{"compound": "Ga3As2Bi", "space_group": "I-4m2", "system": "(100) surface, 8.5 Å slab", "method": "DFT-LDA", "IP [eV]": 4.54}
{"compound": "Ga3NAs2", "space_group": "Imm2", "system": "(100) surface, 3.8 Å slab", "method": "r²SCAN", "IP [eV]": 5.70}
{"compound": "CdSnS3", "space_group": "R-3", "system": "(11-20) surface, 9.9 Å slab", "method": "GGA-PBEsol", "IP [eV]": 6.34}
{"compound": "Ge5Si", "space_group": "Imm2", "system": "(010) surface, slab thickness 18.1 Å, H-passivated", "method": "DFT-LDA", "IP [eV]": 4.38}
{"compound": "rutile titanium dioxide", "system": "(100) surface, 4.6 Å slab", "method": "DFT-LDA", "IP [eV]": 8.30, "measured": "TiO2 (P42/mnm): ionisation energy = 8.2 eV ((110) face)"}
{"compound": "BN (boron nitride)", "space_group": "P-6m2", "system": "2D form, 4 monolayers", "method": "DFT-LDA", "remark": "doubtful", "IP [eV]": 6.14}
{"compound": "GeC5", "space_group": "P3m1", "system": "(11-20) surface, 8.3 Å slab", "method": "SCAN", "IP [eV]": 5.06}
{"compound": "TiPdSi", "space_group": "F-43m", "system": "(110) surface, 4.1 Å film", "method": "WC", "IP [eV]": 4.06}
{"compound": "chalcopyrite lithium indium telluride", "space_group": "I-42d", "system": "(110) surface, 6.9 Å slab", "method": "rev-vdW-DF2", "IP [eV]": 5.62}
{"compound": "Cs2TiCl3Br3", "space_group": "R3m", "system": "(11-20) surface, 11.1 Å slab", "method": "r²SCAN+rVV10", "IP [eV]": 6.78}
{"compound": "KBiS2 (potassium bismuth sulfide)", "system": "slab model of the (11-20) surface, t ≈ 10 Å, outermost K atoms replaced with Na", "method": "HSE06@PBE", "IP [eV]": 5.21}
{"compound": "ordered CdSe0.2Te0.8", "space_group": "R3m", "system": "(010) surface, 4.6 Å slab", "method": "GGA-PBE", "IP [eV]": 5.48}